Calculated properties

Q: What does PBE give for BaSrF₂Cl₂ (space group Imma) (ε_[010] = -1%, uniaxial)?
A: The m_e* is 0.59 mₑ.

Measurements on Se (P3221) find a highest zone-centre phonon of 233 cm⁻¹ (trigonal, vibrational spectroscopy).
Task: estimate the MACE-MPA-0+D3(BJ) (machine-learned potential) result for trigonal selenium (remark: doubtful: it relaxed to a cell whose proportions differ from the given one's by over 8%; without LO-TO splitting).
Answer: highest optical phonon frequency at Γ 206 1/cm

Q: What does HSE06@PBE give for SnSiO4 (space group P21) (+0.75% uniaxial strain along [001])?
A: The calculated lowest direct band-gap energy E_dir is 4.988 eV.

In the lab, In2O3 (R-3c) shows a band gap of 3.0 eV (corundum type, approximate).
Task: estimate the HSE06@PBE result for corundum-type indium oxide (space group R3̄c).
Answer: calculated band gap E_g 2.63 eV

Q: What does PBEsol give for Hf5SnN6 (space group C2/m) (+2.4% biaxial strain in the (010) plane)?
A: The atomic volume is 12.4 Å3/atom.

Q: What does r2SCAN give for Mg₂CdZn₅O₈ (space group Cm)?
A: The hole effective mass (harmonic mean over directions) is 0.893 mₑ.

In experiments on unstrained InAs (sphalerite, F-43m), the density is 5.66 g/cm³.
Task: estimate the PBEsol result for rock-salt InAs (space group Fm-3m) (+1.6% uniaxial strain along [110]).
Answer: ρ 6.937 g/cc, average nearest-neighbour interatomic distance 2.822 angstrom, shortest In nearest-neighbour distance 2.822 angstrom, largest In–ligand distance in the first coordination shell 2.837 angstrom and mean strain normal to the load axis -0.543 %

Task: estimate the PET-MAD-S 1.6+D3(BJ) (machine-learned potential) result for CuGaW₂O₈ (space group P2).
Answer: atomic volume 10.6 Å3/atom

Task: estimate the PBE+D3(BJ) result for Bi₂Sb₂STe₅ (space group Pm) (ε_[100] = +1.5%, uniaxial).
Answer: calculated lowest direct band-gap energy E_dir 0.380 eV

Q: What does PET-OMAD-S+D3(BJ) (machine-learned potential) give for Al₅P₃As₂ (space group Imm2)?
A: The lowest zone-center optical phonon frequency (negative if imaginary) is 74.38 1/cm.

Task: estimate the r2SCAN result for HgZnSeTe (space group R3m) ((101̄0) plane strained biaxially by -3%) (remark: without LO-TO splitting).
Answer: highest optical phonon frequency at Γ 189 1/cm

Task: estimate the SevenNet-0 (machine-learned potential) result for K₂NbSbO₆ (space group Fm3̄m) (remark: without LO-TO splitting).
Answer: highest optical phonon frequency at Γ 775 1/cm

In experiments on Si3N4 (P63/m), the volume is 10.40 Å³/atom (295 K, diffraction).
Q: What does RPBE give for β-silicon nitride (space group P6₃/m)?
A: The atomic volume is 10.7 Å3/atom.

Q: What does HSE06 give for Ge₂SiN₄ (space group Cc)?
A: The calculated band gap E_g is 4.24 eV.

Q: What does PBE give for KCaBr2I (space group Pmma)?
A: The calculated lowest direct band-gap energy E_dir is 3.353 eV.

Task: estimate the PBE result for Y₂ScAlO₆ (space group P6̄m2) (under 6 GPa).
Answer: calculated band gap E_g 3.19 eV